Rb₃MnH₅ [I4/mcm], neutral H vacancy defect (Vac_H) (1-fold site), 36 atoms per supercell; HSE06 hybrid DFT (remark: not the ground state; doubtful: the run may have ended in a false, metastable or unconverged electronic or spin state); calculated largest energy gap near the Fermi level: 1.922 eV; calculated energy of the lowest unoccupied state relative to the highest occupied state: 1.325 eV; total spin moment per cell: 19 Bohr magnetons
NaLaOsH6 [F-43m], Ca substituting for Na, 1 in 8; DFT (PBEsol) (remark: doubtful: the moment doesn't fit the electron count, so bands are partly filled on this k-mesh); calculated largest energy gap near the Fermi level: 2.342 eV; calculated energy of the lowest unoccupied state relative to the highest occupied state: 0.000 eV
tetragonal CdGa$_{2}$O$_{4}$ (cadmium gallium oxide) [P-42m, no. 111]; r2SCAN meta-GGA; calculated largest energy gap near the Fermi level: 2.005 eV; calculated energy of the lowest unoccupied state relative to the highest occupied state: 2.005 eV; vs measured: CdGa2O4 (Fd-3m): band gap = 3.5 eV (powder, diffuse reflectance)
rhombohedral RbYIn$_{2}$Cl$_{6}$ (rubidium yttrium indium chloride) [R3, no. 146], neutral Cl vacancy (V$_\text{Cl}$) (site 2 of 2), 30-atom cell; r2SCAN meta-GGA; calculated largest energy gap near the Fermi level: 2.444 eV; calculated energy of the lowest unoccupied state relative to the highest occupied state: 0.883 eV